Simulation summary

1. Na2Cd3S4 (P-43m): GGA-PBEsol ΔHf -0.7 eV per atom
2. rhombohedral ZrPbY2O6 (R32): GGA-PBEsol ΔHf -2.8 eV per atom
3. orthorhombic PtIr (Cmmm): MACE-MPA-0 (machine-learned potential) ΔHf 0.2 eV per atom
4. hexagonal zirconium carbide (P63mc): r2SCAN meta-GGA ΔHf -0.5 eV per atom; vs observed: ZrC (fcc metal sublattice, Fm-3m): formation enthalpy -197 kJ/mol (298 K)
5. trigonal SnSi3C2Ge2 (P3m1): DFT-LDA (remark: doubtful: it includes the strain energy of another functional's geometry) ΔHf 0.2 eV per atom
6. cubic calcium titanate (Pm-3m): SCAN ΔHf -3.5 eV per atom; vs observed: CaTiO3 (α): formation enthalpy -1658.5 kJ/mol (298 K)
7. trigonal MoW2TaS8 (P3m1): GGA-PBE (remark: doubtful: it includes the strain energy of another functional's geometry) ΔHf -0.9 eV per atom
8. tetragonal Au3LaBa2O6 (P4/mmm): PW91 (remark: doubtful: it includes the strain energy of another functional's geometry) ΔHf -1.5 eV per atom
9. trigonal BeCd3S2Se2 (P3m1): SCAN (remark: doubtful: it includes the strain energy of another functional's geometry) ΔHf -0.7 eV per atom
10. trigonal AlIn2P2As (P3m1): PET-OMAD-S (machine-learned potential) ΔHf -0.3 eV per atom
11. tetragonal V2HfN3 (I4/mmm): GGA-PBEsol ΔHf -1.4 eV per atom
12. trigonal CrCoTa (P3m1): SCAN (remark: doubtful: it includes the strain energy of another functional's geometry) ΔHf 0.2 eV per atom
13. ZrVC2 (P4/mmm): AM05 (remark: doubtful: it includes the strain energy of another functional's geometry) ΔHf -0.5 eV per atom
14. rhombohedral Ta3BaO6 (R3m): r2SCAN meta-GGA ΔHf -2.4 eV per atom
15. hexagonal PtCo (P63/mmc): GGA-PBE (remark: doubtful: it includes the strain energy of another functional's geometry) ΔHf 0.0 eV per atom; vs observed: PtCo (P4/mmm): formation enthalpy -25 kJ/mol (thermochemical compilation)
16. monoclinic LuYLa2O6 (Pm): SevenNet-l3i5 (machine-learned potential) ΔHf -3.5 eV per atom
17. tetragonal NbRuSr2O6 (I4/m): optB88-vdW (remark: doubtful: it includes the strain energy of another functional's geometry) ΔHf -2.9 eV per atom
18. hexagonal ZnNiLa (P-62m): GGA-PBEsol ΔHf -0.4 eV per atom
19. orthorhombic ordered Sn0.5Ge0.5O (Pmn21): DFT-LDA (remark: doubtful: it includes the strain energy of another functional's geometry) ΔHf -1.4 eV per atom
20. trigonal Mg6S3SeTe2 (P3m1): GGA-PBE ΔHf -1.2 eV per atom
21. hexagonal Co6TiGe3Si3 (P-6m2): PET-OMat-S (machine-learned potential) ΔHf -0.4 eV per atom
22. monoclinic ordered Sc0.875Al0.125N (C2/m): SevenNet-0 (machine-learned potential) ΔHf -1.8 eV per atom
23. CdI2-type magnesium bromide: DFT-LDA ΔHf -1.9 eV per atom; vs observed: formation enthalpy -524 kJ/mol (298 K)
24. Ti2NbCo2Al3 (Pmm2): GGA-PBE ΔHf -0.4 eV per atom